Simulation summary

Within HISS, Ir2RuW3 (P4/mmm) is found to have a calculated energy band gap of 0.00 eV. A (11-20) slab of PbSb2O6-type MnSb2O6 (t_film = 10.4 Å) was studied in HSE06, where its calculated energy band gap equals 1.69 eV. In the lab, MnSb2O6 (P321) shows a band gap of 1.78 eV (nanostructure, photoacoustic spectroscopy).